Task: estimate the r2SCAN result for orthorhombic LaNO2Ti (Pmma, #51).
Answer: mean atomic volume 12 Å³/atom

Task: estimate the r2SCAN result for rhombohedral HfN5NbTi3 (R3m, #160) (biaxial ε∥ = -0.5%, (0001) plane).
Answer: density of states within about 0.2 eV of the Fermi energy 0.389 states/eV per atom

Q: What does GLLB-SC give for monoclinic ordered Sn0.25Ge0.75Se0.5S0.5 (Pm, #6)?
A: The hole eff. mass (directional harmonic avg.) is 0.425 m_0.

Q: What does PBE give for orthorhombic LaLiP2Pb (Pmmm, #47) (biaxial ε∥ = -0.75%, (001) plane)?
A: The mean atomic volume is 22 Å³/atom.

Task: estimate the PBEsol result for CdMg3S3Te (P3m1).
Answer: frequency of the lowest Γ-point optical mode (negative values denote imaginary frequencies) 33.10 cm^-1

Task: estimate the LDA result for CdZn4S5 (I-4m2).
Answer: hole eff. mass (directional harmonic avg.) 0.328 m_0, Hill-averaged shear modulus GH 31.97 GPa, Hill-averaged Young's modulus 84.86 GPa, elastic modulus C11 132.5 GPa and elastic modulus C12 41.90 GPa

Q: What does PET-MAD-S 1.6 (machine-learned potential) give for monoclinic Ge4SeSn3Te6 (Cm, #8)?
A: The mean atomic volume is 30 Å³/atom.

Q: What does optB88-vdW give for KLiNb2O6 (R3) (remark: doubtful)?
A: The hole eff. mass (directional harmonic avg.) is 2.588 m_0.

Q: What does PBEsol give for monoclinic ordered W0.75Mo0.25 (P2/m, #10)?
A: The mean atomic volume is 16 Å³/atom.

Q: What does PBEsol give for cubic AlCuNi (F-43m, #216)?
A: The computed band-gap energy is 0.0 eV.

Q: What does HSE06 give for SiGeO4 (Pnc2)?
A: The computed direct band gap is 5.415 eV.

Q: What does PBEsol give for hexagonal AlFLiP (P63mc, #186)?
A: The enthalpy of formation is -1.3 eV atom⁻¹.

In experiments on unstrained C (P63/mmc), the volume is 5.56 Å³/atom (diffraction).
Task: estimate the RPBE result for hexagonal diamond (carbon) (biaxial ε∥ = -3%, (10-10) plane).
Answer: mean atomic volume 5 Å³/atom

In the lab, unstrained ScAlO3 (Pnma) shows a volume of 9.30 Å³/atom (diffraction).
Q: What does rigid-ion Morse (force field) give for rhombohedral scandium aluminate (R32, #155) (+0.5% [0001] uniaxial strain)?
A: The mean atomic volume is 10 Å³/atom.

Task: estimate the PBEsol result for cubic ordered Ta0.25Nb0.75 (Fm-3m, #225) (biaxial ε∥ = +1%, (001) plane).
Answer: mass density 10.79 g/cm3, nearest-neighbor distance averaged over all atoms 2.843 Å, d_min(Nb–first shell) 2.843 Å, longest Nb–neighbour distance in the first coordination sphere 2.843 Å and εzz (z normal to the (001) plane) -1.084 %

Q: What does PBEsol give for Co2HfSi2 (I4/mmm) (at 12 GPa)?
A: The mean atomic volume is 12 Å³/atom.

Q: What does PBEsol give for a two-dimensional crystal of NbS2Te2Zr (-1.2% in-plane biaxial strain)?
A: The electron work function is 4.7 eV.

Q: What does r2SCAN give for a two-dimensional crystal of MoSeTe?
A: The frequency of the lowest Γ-point optical mode (negative values denote imaginary frequencies) is 137.4 cm^-1.

Task: estimate the PBEsol result for monoclinic AlO6Sc3 (Cm, #8).
Answer: CBM effective mass 1.54 m_0

Task: estimate the PBEsol result for hexagonal PbSiTi2 (P-6m2, #187) (biaxial ε∥ = -0.5%, (0001) plane).
Answer: computed band-gap energy 0.0 eV

Q: What does optB88-vdW give for CdZn2S2Se (I-4m2) (-1% uniaxial strain along [100])?
A: The elastic strain energy is 0.464 meV atom⁻¹ and the longitudinal stress in uniaxial tension (+) or compression (−) is -0.653 GPa.

Q: What does PBEsol give for a sheet of VReS4?
A: The enthalpy of formation is -0.9 eV atom⁻¹.

As measured, unstrained V2O5 (Pmmn) has a smallest direct gap of 2.3 eV (powder, diffuse reflectance).
Task: estimate the PBE0 result for monoclinic vanadium pentoxide (C2/m, #12) (cell parameters taken from Ta2O5).
Answer: computed direct band gap 2.675 eV

Q: What does PBEsol+D3 give for rhombohedral I6PbSn (R3, #146) (-2.4% [11-20] uniaxial strain)?
A: The hole eff. mass (directional harmonic avg.) is 1.007 m_0.

Q: What does r2SCAN give for HfV4C3 (P63/mmc) (+2% uniaxial strain along [0001])?
A: The lattice parameter along the a axis is 2.931 Å, the cell parameter along the c axis is 24.33 Å, the mass density is 7.676 g/cm3, the nearest-neighbor distance averaged over all atoms is 2.153 Å, the d_min(C–first shell) is 2.002 Å and the longest C–neighbour distance in the first coordination sphere is 2.099 Å.

Task: estimate the PBEsol result for orthorhombic NiPtSi2 (Pmn21, #31) (uniaxial [010] strain of +3%, laterally clamped).
Answer: nearest-neighbor distance averaged over all atoms 2.361 Å, d_min(Ni–first shell) 2.358 Å and longest Ni–neighbour distance in the first coordination sphere 2.867 Å

Q: What does PBE give for ErCo2BP (Cmcm)?
A: The enthalpy of formation is -0.7 eV atom⁻¹.

Task: estimate the revPBE result for AlLuO3 (P3m1).
Answer: enthalpy of formation -3.0 eV atom⁻¹

Task: estimate the GLLB-SC result for trigonal ordered Ga0.5Al0.5N (P3m1, #156).
Answer: hole eff. mass (directional harmonic avg.) 0.761 m_0

Q: What does SevenNet-l3i5 (machine-learned potential) give for tetragonal In4Ni (I4/mmm, #139) (remark: without LO-TO splitting)?
A: The highest phonon wavenumber at q = 0 (without LO–TO splitting) is 127 cm^-1.

Task: estimate the PBE result for orthorhombic AuLiP2Y (Pmmm, #47).
Answer: computed band-gap energy 0.0 eV

Q: What does PBEsol give for trigonal C2Cs2Pt (P-3m1, #164)?
A: The computed direct band gap is 1.228 eV.